Computed values

MnPt5 (Cmmm, no. 65) by LDA+SOC -> mean density of states in a window of roughly ±0.2 eV centred on E_F 1.108 states/eV per atom, maximum site-projected spin moment 3.524 Bohr magnetons, magnitude of the largest atomic orbital magnetic moment 0.041 Bohr magnetons
Pd2MgCu3 (P4/mmm, no. 123), in the unit cell of Pd2AgCu3 by PET-OMAD-S (machine-learned potential) (remark: without LO-TO splitting) -> ω_max(Γ) 285 1/cm
RhPdZnGa (F-43m) by r2SCAN -> ΔE_f -0.63 eV/atom
Pt (I4/mmm) by HSE06 -> volume 15.3 A^3/atom [experimental value: Pt (Fm-3m): volume = 15.08 Å³/atom (diffraction)]
W3Cr5 (P4/mmm) by AM05 -> computed energy band gap 0.00 eV
Ag2CdSiS4 (Pmn21), +1.2% shear strain between [010] and [100] by HSE06 (remark: without LO-TO splitting) -> ω_max(Γ) 528 1/cm
YRuAl (P-62m) by PBEsol -> mass density 6.520 g/cm3, ⟨d_NN⟩ 2.709 angstrom, mean distance between the ruthenium site and the 9 closest atoms 2.778 angstrom
BiInS3 (P21/m, no. 11), (010) biaxial strain, ε = +1.6% by r2SCAN (remark: without LO-TO splitting) -> ω_max(Γ) 291 1/cm